Computed values

Compound  Space group  Case  Method  Volume [Å³/atom]  lab value
AgLi₂LaP₂  P3̄m1  -  DFT (PBEsol)  17.4  -
L12 Ni₃Sn  Pm3̄m  -  hybrid DFT (HSE06)  12.5  volume = 13.03 Å³/atom (diffraction)
RbLaSeTe  R3m  -  LC-ωPBE  36.8  -
Nb₂WAu₂  I4/mmm  -  DFT (PBEsol)  16.8  -
SrCaCdAsSb  Cmc21  -2% uniaxial strain along [100]  MACE-MPA-0 (machine-learned potential)  29.3  -
TiRhAl2  P4mm  -  DFT (r2SCAN)  14.8  -
KLa₂NbO₆  C2/m  (001) plane strained biaxially by +2%  DFT (PBEsol)  15.8  -
LaOsGe3  I4mm  -  PET-OMat-S (machine-learned potential)  20.6  -
L12 ZrRh₃  -  -  DFT (LDA)  14.6  volume = 15.06 Å³/atom (diffraction)
TaCuSi₂  P4/nmm  -  DFT (PBEsol)  13.7  -
NbAuAl2  P4/mmm  -  optB88-vdW  16.4  -
SrAg2In  F-43m  -  PET-OMAD-S (machine-learned potential)  23.1  -